DFT results

With DFT-r2SCAN, we obtain for Ag2CdGeS3Se in Cm a volume of 23.8 Å³/atom.
With rev-vdW-DF2, we obtain for LaAl3 in Pmmn a volume of 22.2 Å³/atom.
Calculations on TiRuTe in F-43m with DFT-PBEsol yield a volume of 18.7 Å³/atom.
With DFT-r2SCAN, we obtain for Co2PbGe2 in P-3m1 a volume of 16.1 Å³/atom.
With r2SCAN+SOC, we obtain for W in Pm-3n a volume of 16.2 Å³/atom. In the lab, it shows a volume of 16.42 Å³/atom (diffraction).
With PET-OMat-S (machine-learned potential), we obtain for B3P2N in P3m1 a volume of 9.8 Å³/atom.
With DFT-HSE06, we obtain for V3Zn6Al2Ga in C2/m (at p = 4 GPa) a volume of 13.5 Å³/atom.
With DFT-HSE06, we obtain for SrPt2Hg3 in P6/mmm a volume of 22.7 Å³/atom.